DFT results

## hexagonal diamond Si (P6_3/mmc)
DFT-LDA results
volume: 19.6 A^3/atom
experimental value: Si (Fd-3m): volume 20.02 Å³/atom (298 K, diffraction)

## rhombohedral CoHgO2 (R3m)
DFT-LDA results
remark: not the ground state
net spin moment: 0.11 Bohr magnetons per atom

## trigonal Cd6S2Se3Te (P31m), [0001] axis strained uniaxially by +2.4%
DFT-LDA results
calculated electronic band gap: 0.50 eV

## trigonal Al3NiPt (P3m1)
DFT-LDA results
density of electronic states g(E) within roughly 0.2 eV on either side of the Fermi level: 0.203 states/eV per atom

## rocksalt LaS
PET-MAD-S 1.6 (machine-learned potential) results
volume: 25.6 A^3/atom
experimental value: volume 25.08 Å³/atom (diffraction)

## 2H-ScCuO2 (P6_3/mmc)
HSE03 results
calculated electronic band gap: 3.52 eV
experimental value: ScCuO2 (phase not stated): optical gap 3.3 eV

## orthorhombic ordered W0.5Mo0.5O3 (Pmm2)
PET-OMat-S (machine-learned potential) results
volume: 14.3 A^3/atom

## Sc2CuS3Se (P-6m2)
DFT-LDA results
ΔH_f: -1.42 eV/atom

## orthorhombic B5N3As2 (Imm2)
PET-OMat-S (machine-learned potential) results
ΔH_f: -0.21 eV/atom

## orthorhombic VFeO4 (Cmmm), at 15 GPa
DFT (PBE) results
density of electronic states g(E) within roughly 0.2 eV on either side of the Fermi level: 0.627 states/eV per atom
spin polarization around the Fermi energy: -69.53 %
largest on-site spin moment: 1.411 μB
experimental value: VFeO4 (P-1) at ambient pressure: ordered moment 4.51 μB (for Fe, the largest of three sites, along the ellipse's major axis, at 2 K, by neutron diffraction)

## orthorhombic Ga3AsSb2 (Imm2)
r2SCAN meta-GGA results
transverse sound velocity v_t of the polycrystalline aggregate: 2.625 km s⁻¹
Debye characteristic temperature from elastic data: 289.8 K

## monoclinic SnCaNa2O4 (C2/m), -1.6% equibiaxial strain in (010)
DFT (PBEsol) results
unit-cell edge length a: 10.95 Å
b-axis lattice constant: 3.279 Å
cell length c: 5.633 Å
mass density: 4.483 g/cc
average nearest-neighbor distance: 2.186 Å
minimum distance from O to its nearest neighbors: 2.059 Å

## Ge
DFT-LDA results
K_0: 71 GPa
experimental value: bulk modulus 77.2 GPa

## hexagonal TiO2 (P6_422)
DFT (PBEsol) results
volume: 19.7 A^3/atom
experimental value: TiO2 (P42/mnm): volume 10.38 Å³/atom (diffraction)

## BiSb3Se4Te2, sheet
r2SCAN+rVV10 results
IP: 5.83 eV

## cubic SnCdLi2 (Fm-3m)
DFT (PBE) results
lowest zone-center optical phonon frequency (negative if imaginary): 85.36 1/cm

## tetragonal BiLi6As (P4/mmm)
DFT (PBE) results
mass density: 4.054 g/cc
average nearest-neighbor distance: 2.756 Å
unit-cell edge length a: 4.542 Å
cell length c: 6.464 Å
d_avg (Li site to first-shell neighbours): 2.954 Å

## monoclinic AlGa4YN6 (Cm)
SevenNet-l3i5 (machine-learned potential) results
volume: 12.5 A^3/atom

## HfGe2SiO8 (C2)
PET-OMat-S (machine-learned potential) results
G_VRH: 18.96 GPa
VRH Young's modulus: 34.30 GPa
Poisson's ratio from the Hill-averaged bulk and shear moduli: -0.095
polycrystalline longitudinal elastic wave velocity v_l: 3.069 km s⁻¹
transverse sound velocity v_t of the polycrystalline aggregate: 2.262 km s⁻¹
Debye characteristic temperature from elastic data: 277.2 K

## rhombohedral GaCu2Sr (R-3m)
PET-OMat-S (machine-learned potential) results
volume: 21.2 A^3/atom
experimental value: volume 20.96 Å³/atom (diffraction)

## In2Ga5P7 (R3m), -1.5% biaxial strain in the (0001) plane
DFT-LDA results
calculated minimum vertical band gap: 0.597 eV

## orthorhombic ordered Hf0.25Zr0.75N (Cmmm)
r2SCAN meta-GGA results
volume: 11.9 A^3/atom

## tetragonal In3Mg (P4/mmm), initial symmetry P4/mmm
MS2 results
remark: doubtful: it includes the strain energy of another functional's geometry
ΔH_f: -0.04 eV/atom

## orthorhombic ordered Ta0.25Nb0.75N (Pmm2)
DFT (PBE) results
ΔH_f: -1.13 eV/atom

## cubic ordered Ta0.5Nb0.5V2 (F-43m)
WC results
remark: doubtful: it includes the strain energy of another functional's geometry
ΔH_f: -0.07 eV/atom

## Ba2LiOsO6 (Fm-3m), +1.5% biaxial strain in the (111) plane, other dimensions held
DFT (PBEsol) results
remark: doubtful: the smearing may have much effect on the result
net spin moment: 0.00 Bohr magnetons per atom

## trigonal Al2Nb3Ti3C4 (P-3m1), +3% equibiaxial strain in (0001)
DFT (PBEsol) results
volume: 13.3 A^3/atom

## cubic perovskite TiBaO3, (001) biaxial strain, ε_∥ = -2.4%, ε_⊥ = 0
GW (G0W0@PBEsol) results
calculated electronic band gap: 3.28 eV
experimental value: unstrained TiBaO3 (Pm-3m): band gap 3.41 eV (thermal gap from high-temperature equilibrium conductivity (above 600 C), conductivity minimum vs PO2)

## NaLaZr2O6 (P4/mmm)
MACE-MPA-0 (machine-learned potential) results
c44: 46.96 GPa
Poisson's ratio from the Hill-averaged bulk and shear moduli: 0.317
polycrystalline longitudinal elastic wave velocity v_l: 7.130 km s⁻¹
transverse sound velocity v_t of the polycrystalline aggregate: 3.690 km s⁻¹
Debye characteristic temperature from elastic data: 505.9 K

## Ta2As3P (Cm), +2% uniaxial strain along [001]
DFT (PBEsol) results
elastic strain energy: 5.378 meV per atom
σ_uniaxial (tensile > 0): 4.962 GPa

## CdHgTe2 (P3m1)
DFT (PBE) results
volume: 36.6 A^3/atom

## cubic spinel Al2ZnS4
PW91 results
calculated minimum vertical band gap: 2.514 eV